Calculated properties

With PBEsol, we obtain for FeCu2 (Fmmm) (+1.5% biaxial strain in the (001) plane) (remark: not the ground state) a lattice constant a of 3.532 Å, a lattice constant b of 3.571 Å, a lattice constant c of 10.78 Å, a density of 8.935 g/cm³, a mean distance to the nearest neighbour of 2.511 Å and a shortest distance from Cu to its first shell of neighbours of 2.511 Å.
With r2SCAN, we obtain for HfTiGe2O8 (I-4) a lattice constant a of 4.779 Å, a lattice constant c of 10.38 Å, a density of 7.001 g/cm³, a mean distance to the nearest neighbour of 1.823 Å, a shortest distance from Hf to its first shell of neighbours of 2.086 Å and a longest distance from Hf to its first shell of neighbours of 2.257 Å.
Calculations on CrCo2 (Cmcm) (-1% biaxial strain in the (001) plane) with r2SCAN yield a lattice constant a of 2.433 Å, a lattice constant b of 12.65 Å, a lattice constant c of 3.954 Å, a density of 9.266 g/cm³, a mean distance to the nearest neighbour of 2.424 Å and a shortest distance from Cr to its first shell of neighbours of 2.425 Å.
Calculations on Zr3O (R32) with PBEsol yield a lattice constant a of 5.590 Å, a lattice constant c of 30.93 Å, a density of 6.896 g/cm³ and a mean distance to the nearest neighbour of 2.247 Å.
Calculations on SnMoS4 (Pmma) (-0.8% biaxial strain in the (010) plane) with rev-vdW-DF2 yield a lattice constant a of 10.66 Å, a lattice constant b of 3.412 Å, a lattice constant c of 6.514 Å, a density of 4.807 g/cm³, a mean distance to the nearest neighbour of 2.439 Å and a shortest distance from S to its first shell of neighbours of 2.358 Å.
Calculations on HfIr3 (Pm-3m) (at 2 GPa) with r2SCAN yield a lattice constant a of 3.933 Å, a density of 20.61 g/cm³, a mean distance to the nearest neighbour of 2.781 Å and a mean distance from the Hf site to its 12 nearest neighbours of 2.781 Å. In the lab, HfIr3 (Pm-3m) at ambient pressure shows a = 3.926 Å (diffraction).
With HSE06, we obtain for SnBi4S7 (Cm) (-4.5% uniaxial strain along [100]) a lattice constant a of 13.20 Å, a lattice constant b of 4.034 Å, a lattice constant c of 12.06 Å, a density of 6.265 g/cm³, a mean distance to the nearest neighbour of 2.719 Å and a shortest distance from S to its first shell of neighbours of 2.607 Å.
With PBEsol, we obtain for FeCo2Ni2 (R3m) (-0.75% biaxial strain in the (0001) plane) a lattice constant a of 2.432 Å, a lattice constant c of 30.49 Å, a density of 9.288 g/cm³, a mean distance to the nearest neighbour of 2.432 Å, a shortest distance from Fe to its first shell of neighbours of 2.432 Å and a longest distance from Fe to its first shell of neighbours of 2.496 Å.
Calculations on FeCoSi (P3m1) (+2% biaxial strain in the (11-20) plane) with PBEsol yield a lattice constant a of 3.945 Å, a lattice constant c of 4.909 Å, a density of 7.301 g/cm³, a mean distance to the nearest neighbour of 2.357 Å, a shortest distance from Co to its first shell of neighbours of 2.333 Å and a longest distance from Co to its first shell of neighbours of 2.920 Å.
With r2SCAN, we obtain for VRuCoSi3 (Pmm2) a lattice constant a of 3.774 Å, a lattice constant b of 3.866 Å, a lattice constant c of 5.750 Å, a density of 5.845 g/cm³ and a mean distance to the nearest neighbour of 2.341 Å.
With r2SCAN, we obtain for CdZn3SnO6 (R3m) a lattice constant a of 3.390 Å, a lattice constant c of 41.99 Å, a density of 6.237 g/cm³ and a mean distance to the nearest neighbour of 2.017 Å.
With HSE06, we obtain for Ba2YAgO4 (P4/mmm) (at 20 GPa) a lattice constant a of 4.072 Å, a lattice constant c of 8.160 Å, a density of 6.570 g/cm³, a mean distance to the nearest neighbour of 2.168 Å, a shortest distance from O to its first shell of neighbours of 1.908 Å and a longest distance from O to its first shell of neighbours of 2.036 Å.
With PBEsol, we obtain for Pt3TeSe3S2 (Cm) (-4.5% biaxial strain in the (010) plane) a lattice constant a of 11.43 Å, a lattice constant b of 3.827 Å, a lattice constant c of 7.891 Å, a density of 9.809 g/cm³, a mean distance to the nearest neighbour of 2.432 Å and a shortest distance from Pt to its first shell of neighbours of 2.363 Å.
With rev-vdW-DF2, we obtain for Ag2InNiF8 (P2/m) a lattice constant a of 5.181 Å, a lattice constant b of 6.466 Å, a lattice constant c of 5.198 Å, a density of 5.162 g/cm³, a mean distance to the nearest neighbour of 2.035 Å and a β of the conventional cell of 91.27 °.
With r2SCAN, we obtain for UV2 (Fd-3m) a lattice constant a of 7.265 Å, a density of 11.77 g/cm³, a mean distance to the nearest neighbour of 2.716 Å, a shortest distance from U to its first shell of neighbours of 3.012 Å and a longest distance from U to its first shell of neighbours of 3.146 Å.
Calculations on HfWTi2Si4 (Pmm2) (at 3 GPa) with r2SCAN yield a lattice constant a of 3.042 Å, a lattice constant b of 8.166 Å, a lattice constant c of 4.879 Å, a density of 7.815 g/cm³, a mean distance to the nearest neighbour of 2.611 Å and a shortest distance from Ti to its first shell of neighbours of 2.574 Å.
With r2SCAN, we obtain for ordered Ga0.6Al0.4As (I-4m2) (+2% biaxial strain in the (001) plane) a lattice constant a of 4.094 Å, a lattice constant c of 27.78 Å, a density of 4.548 g/cm³, a mean distance to the nearest neighbour of 2.472 Å, a shortest distance from Ga to its first shell of neighbours of 2.474 Å and a longest distance from Ga to its first shell of neighbours of 2.478 Å.
With r2SCAN, we obtain for La2Pt2CuAuZn4 (P-4m2) a lattice constant a of 4.168 Å, a lattice constant c of 11.18 Å, a density of 10.18 g/cm³, a mean distance to the nearest neighbour of 2.685 Å, a shortest distance from Cu to its first shell of neighbours of 2.542 Å and a longest distance from Cu to its first shell of neighbours of 2.542 Å.
With HSE06+D3, we obtain for CBr4 (C2/c) (at 8 GPa) a lattice constant a of 10.28 Å, a lattice constant b of 4.890 Å, a lattice constant c of 9.637 Å, a density of 5.128 g/cm³ and a mean distance to the nearest neighbour of 1.911 Å.
Calculations on RbRuF6 (R-3m) with r2SCAN yield a lattice constant a of 7.680 Å, a lattice constant c of 7.531 Å, a density of 3.891 g/cm³ and a mean distance to the nearest neighbour of 2.005 Å.
Calculations on IrNi3Cu6Al2 (P3m1) with r2SCAN yield a lattice constant a of 4.053 Å, a lattice constant c of 9.939 Å, a density of 9.436 g/cm³ and a mean distance to the nearest neighbour of 2.444 Å.
With PBEsol, we obtain for Fe2Si (P4/mmm) (spins ferromagnetic) a lattice constant a of 2.770 Å, a lattice constant c of 8.175 Å, a density of 7.403 g/cm³ and a mean distance to the nearest neighbour of 2.370 Å. As measured, Fe2Si (phase not stated) has a density of 7 g/cm³.
Calculations on α-Zn3P2 (P42/nmc) (at 20 GPa) with r2SCAN yield a lattice constant a of 7.584 Å, a lattice constant c of 10.61 Å, a density of 5.618 g/cm³, a mean distance to the nearest neighbour of 2.244 Å, a shortest distance from Zn to its first shell of neighbours of 2.240 Å and a longest distance from Zn to its first shell of neighbours of 2.418 Å. Experiment gives Zn3P2 (P42/nmc) at ambient pressure a density of 4.55 g/cm³ (288 to 298 K). Experiment gives Zn3P2 (tetragonal, P42/nmc) at ambient pressure a = 8.097, c = 11.45 Å.
Calculations on Nb8Ru (I4/mmm) with r2SCAN yield a lattice constant a of 9.787 Å, a lattice constant c of 3.268 Å, a density of 8.958 g/cm³ and a mean distance to the nearest neighbour of 2.795 Å.
Calculations on Ni4Cu5Sn3 (P3m1) (-0.5% biaxial strain in the (11-20) plane) with r2SCAN yield a lattice constant a of 4.212 Å, a lattice constant c of 10.28 Å, a density of 9.504 g/cm³, a mean distance to the nearest neighbour of 2.547 Å, a shortest distance from Cu to its first shell of neighbours of 2.535 Å and a longest distance from Cu to its first shell of neighbours of 2.956 Å.
With HSE06, we obtain for MgAg2ZrSe4 (I-4) (+2.4% biaxial strain in the (001) plane) a lattice constant a of 6.243 Å, a lattice constant c of 11.50 Å, a density of 4.796 g/cm³, a mean distance to the nearest neighbour of 2.590 Å, a shortest distance from Zr to its first shell of neighbours of 2.543 Å and a longest distance from Zr to its first shell of neighbours of 2.543 Å.
Calculations on Ti2CuAl3 (P6_3/mmc) with PBEsol yield a lattice constant a of 5.129 Å, a lattice constant c of 7.828 Å, a density of 4.474 g/cm³, a mean distance to the nearest neighbour of 2.580 Å, a shortest distance from Ti to its first shell of neighbours of 2.799 Å and a longest distance from Ti to its first shell of neighbours of 3.164 Å.
Calculations on InGaAlTe3 (Cm) with r2SCAN+D3(BJ) yield a lattice constant a of 17.95 Å, a lattice constant b of 4.160 Å, a lattice constant c of 10.81 Å, a density of 5.053 g/cm³, a mean distance to the nearest neighbour of 2.619 Å and a β of the conventional cell of 104.6 °.
With r2SCAN, we obtain for stannite-type Cu2CdSnTe4 (+1.2% biaxial strain in the (110) plane) a lattice constant a of 6.264 Å, a lattice constant c of 12.52 Å, a density of 5.871 g/cm³, a mean distance to the nearest neighbour of 2.656 Å, a shortest distance from Te to its first shell of neighbours of 2.594 Å and a longest distance from Te to its first shell of neighbours of 2.860 Å. When unstrained Cu2CdSnTe4 (I-42m) is measured, a = 6.198, c = 12.256 Å (powder). When unstrained Cu2CdSnTe4 (stannite, I-42m) is measured, the density is 6.127 g/cm³ (300 K, X-ray).
Calculations on TiPt3Al5 (Imm2) with r2SCAN yield a lattice constant a of 4.219 Å, a lattice constant b of 12.51 Å, a lattice constant c of 5.949 Å, a density of 8.126 g/cm³ and a mean distance to the nearest neighbour of 2.560 Å.
With HSE06, we obtain for HgZnSeTe (Cc) a lattice constant a of 8.709 Å, a lattice constant b of 8.703 Å, a lattice constant c of 7.465 Å, a density of 6.782 g/cm³ and a mean distance to the nearest neighbour of 2.578 Å.
Calculations on Ta2Nb2VN5 (P-6m2) (-1.5% biaxial strain in the (0001) plane) with r2SCAN yield a lattice constant a of 2.872 Å, a lattice constant c of 14.24 Å, a density of 10.91 g/cm³, a mean distance to the nearest neighbour of 2.176 Å, a shortest distance from V to its first shell of neighbours of 2.111 Å and a longest distance from V to its first shell of neighbours of 2.111 Å.